| crystal | symmetry | measured | functional | formation energy [eV per atom] |
|---|---|---|---|---|
| MnCoPd₆ | P4/mmm, No. 123 | - | MACE-MPA-0 (machine-learned potential) | -0.10 |
| Li₂Ca | Fd3̄m, No. 227 | Li2Ca (P63/mmc): formation enthalpy -8.701 kJ/mol (solution calorimetry in liquid Sn) | PET-OMat-S (machine-learned potential) | -0.01 |
| ScGa2B3N6 | Cm | - | PET-MAD-S 1.6 (machine-learned potential) | -0.74 |
| YPbPS | P4/mmm, No. 123 | - | r2SCAN+rVV10 | -1.28 |